| Formula | Symmetry | System | Method | Remark | Result | lab value |
|---|---|---|---|---|---|---|
| Na3Nb2S11 | C2/c | - | PET-OMAD-S (machine-learned potential) | without LO-TO splitting | ω<sub>max</sub>(Γ) 510 1/cm | - |
| wurtz-stannite Cu<sub>2</sub>CdSiS<sub>4</sub> | - | +1.5% (010) biaxial strain | HSE06 | - | computed minimum vertical band gap 2.252 eV; total energy per atom referenced to zero strain 3.459 meV per atom; direction-averaged in-plane stress σ<sub>ip</sub> (positive for tension) 1.937 GPa | unstrained Cu2CdSiS4 (orthorhombic, Pmn21): band gap = 2.45 eV |
| In3Ga2As3Sb2 | Imm2 | - | r2SCAN | - | heat of formation -0.29 eV atom⁻¹ | - |
| CuNCO | Cm | - | TASK | - | computed bandgap energy 3.06 eV | - |
| CsCl-type uranium arsenide | - | - | PBEsol | - | heat of formation -0.46 eV atom⁻¹ | UAs (Fm-3m): formation enthalpy = -234.3 kJ/mol, or -1.214 eV/atom (298.15 K, National Bureau of Standards selected thermochemical value) |
| IrAsTe | Pmn21 | - | r2SCAN | - | atomic volume 20.7 Å^3/atom | - |
| ordered Sn<sub>0.2</sub>Ge<sub>0.2</sub>Si<sub>0.6</sub> | C2/m | - | r2SCAN | - | direction-averaged hole mass m<sub>h</sub> (harmonic mean) 0.155 m0 | - |
| Pb<sub>2</sub>Cd<sub>3</sub>SeTe<sub>4</sub> | I4mm | P = 1.5 GPa | PBEsol | - | atomic volume 28.0 Å^3/atom | - |
| Ba<sub>2</sub>NiP<sub>2</sub> | I4/mmm | P = 2 GPa | r2SCAN | - | net magnetic moment μ 0.39 μB/atom | - |
| Cu5AgNi2 | I4/mmm | - | PBEsol | - | minimum optical phonon frequency ω<sub>min</sub> at the Γ point (imaginary modes negative) 115.9 1/cm | - |
| TiNb<sub>3</sub>S<sub>4</sub>Se<sub>4</sub> | P3m1 | P = 1.5 GPa | rVV10 | - | net magnetic moment μ 0.11 μB/atom | - |
| CuGeNS | R3m | - | HSE06 | - | computed bandgap energy 0.00 eV | - |